r²SCAN run on rhombohedral K3MgIrH6 (R-3m, #166) finished: V/N = 21 Å3/atom
r²SCAN run on rhombohedral RbYS2 (R-3m, #166) finished: V/N = 27 Å3/atom; vs experiment: volume 26.95 Å³/atom (302 K, diffraction)
HSE06 run on tetragonal Sr2ScPO2 (I4/mmm, #139) finished: V/N = 18 Å3/atom
optB86b-vdW run on rhombohedral AuGeP (R3m, #160) finished: V/N = 22 Å3/atom
r²SCAN+rVV10 run on orthorhombic BiIO4 (C222_1, #20) finished: V/N = 15 Å3/atom; vs experiment: BiIO4 (Pca21): volume 14.96 Å³/atom (296 K, diffraction)
r²SCAN run on monoclinic IrPd6Pt9P2 (C2/m, #12) finished: V/N = 15 Å3/atom
r²SCAN run on hexagonal YPd2Al3 (P6/mmm, #191) finished: V/N = 17 Å3/atom
r²SCAN+rVV10 run on tetragonal Cs2CaBr4 (I4/mmm, #139) finished: V/N = 40 Å3/atom